Calculated properties

Within DFT-LDA, Cu5Fe (#65) (remark: doubtful: it includes the strain energy of another functional's geometry) is found to have a heat of formation of 0.17 eV per atom.

Experimentally, MgV2O4 (I41/amd) has an ordered moment of 0.7 μB (for V, neutron diffraction). Within BLYP, MgV2O4 (#141) is found to have a maximum local spin moment of 1.565 Bohr magnetons.

Within r2SCAN meta-GGA, Sr2La2NiW2O12 (#166) (at 10 GPa) is found to have a cell parameter a of 5.464 angstrom, a length of lattice vector c of 26.08 angstrom, a crystallographic density D_x of 7.917 g/cm^3, a mean nearest-neighbor separation of 2.040 angstrom, a d_min(O–first shell) of 1.837 angstrom and a longest center-to-vertex distance in the O coordination polyhedron of 1.978 angstrom.

La3TiAl2O9 (#164) (under biaxial strain of -3% in the (11-20) plane) was studied in r2SCAN meta-GGA, where its cell parameter a equals 5.344 angstrom, its length of lattice vector c equals 6.448 angstrom, its crystallographic density D_x equals 6.716 g/cm^3, its mean nearest-neighbor separation equals 2.017 angstrom, its d_min(Al–first shell) equals 1.823 angstrom and its longest center-to-vertex distance in the Al coordination polyhedron equals 1.898 angstrom.

Within SevenNet-0 (machine-learned potential), MgTlO6I (#149) (remark: without LO-TO splitting) is found to have an ω_max(Γ) of 637 1/cm.

Within SOGGA11, Pd3InSn2 (P-6m2) is found to have a K_0 of 102 GPa.

Within OFR2, Ga2Sn4BiAs (#39) (under biaxial strain of +3.6% in the (001) plane) is found to have a D(E) averaged from about 0.4 eV below to about 0.4 eV above E_F of 0.176 states/eV per atom.

Within r2SCAN meta-GGA, MgC2 (P42/mnm) (+3% biaxial strain in the (100) plane) (remark: doubtful) is found to have a hole effective mass (harmonic mean over directions) of 1.442 m_0.

Ga4Al3P4As3 (#44) was studied in r²SCAN+SOC, where its hole effective mass (harmonic mean over directions) equals 0.282 m_0.

Au4Ga3Bi3 (#156) (under biaxial strain of +0.5% in the (0001) plane) was studied in r2SCAN meta-GGA, where its atomic volume equals 23.6 Å3/atom.

C2CdN2Se2 (C2/m) (at 0.5 GPa) was studied in r²SCAN+D3(BJ), where its cell parameter a equals 12.32 angstrom, its lattice parameter b equals 3.808 angstrom, its length of lattice vector c equals 5.791 angstrom, its crystallographic density D_x equals 3.944 g/cm^3, its mean nearest-neighbor separation equals 1.577 angstrom and its ⟨d⟩ from the Cd site to its 4 NNs equals 2.748 angstrom.

Within PET-MAD-S 1.6 (machine-learned potential), AgBi2F8 (C2/m) is found to have a K_0 of 51 GPa.

Experimentally, unstrained MgWO4 (P2/c) has a refractive index of 2.0478 (at 633 nm, middle principal value, prism coupler). Within G0W0+BSE, wolframite-type MgWO4 (P2/c) (-0.5% biaxial strain in the (001) plane) is found to have an E_b^exc of the direct-exciton ground state of 1.126 eV, a lowest bright exciton energy of 4.516 eV and a refractive index at λ = 589 nm from the Bethe–Salpeter equation of 2.140.

Within rev-vdW-DF2, C3H20Cl2N2O5Pt (#2) is found to have a theoretical min. direct gap of 1.965 eV.

Within r2SCAN meta-GGA, Lu2CN2O2 (P63/mmc) (remark: doubtful: the cell is unstable against strain in DFT) is found to have an elastic stiffness constant C11 of 196.2 GPa, an elastic stiffness constant C12 of 98.52 GPa, an elastic stiffness constant C13 of 97.39 GPa, an elastic stiffness constant C33 of 269.8 GPa and an elastic stiffness constant C44 of -7.12 GPa.

Within r²SCAN+D3(BJ), GaSb2Se (#160) is found to have a D(E) averaged from about 0.2 eV below to about 0.2 eV above E_F of 0.377 states/eV per atom and an average Fermi velocity of 5.708 10⁵ m/s.